First-principles data

compound	symmetry	system	functional	result	experiment
Si3I3Br4	P-1	-	r2SCAN+D4	total magnetic moment per atom 0.00 μB per atom	-
tetragonal LiYScIr	P4/nmm	-	r2SCAN meta-GGA	crystallographic density Dx 7.24 g/cm³; atomisation energy per atom 4.84 eV/atom; density of states at the Fermi level 0.54 per eV per atom	-
tetragonal Na3TlPb4	I4_122	-	r2SCAN meta-GGA	cell volume per atom 28.5 Å3/atom	-
cubic Fe3Sn	Fm-3m	-	DFT (PBE)	crystallographic density Dx 8.74 g/cm³; energy above the lowest-energy combination of other phases 92 meV/atom; atomisation energy per atom 4.38 eV/atom; density of states at the Fermi level 0.85 per eV per atom	-
orthorhombic CsNdZnTe3	Cmcm	-	DFT (PBE)	cell volume per atom 39.4 Å3/atom	volume = 36.83 Å³/atom (153 K, diffraction)
orthorhombic KBaPdAs	Pnma	-	r2SCAN meta-GGA	cell volume per atom 28.2 Å3/atom	-
triclinic Na23Tb3Mn10O36	P1	species: O2	r2SCAN+U	decomposition energy per O2 released 4.89 eV per molecule; mass loss as O2 in the first decomposition step 3.8 %	-
cubic Tl2Te (dithallium telluride)	Fm-3m	-	r2SCAN+rVV10	crystallographic density Dx 7.62 g/cm³; atomisation energy per atom 2.62 eV/atom; density of states at the Fermi level 0.03 per eV per atom	Tl2Te (C2/c): cohesive energy = 2.22 eV per atom (heats of formation)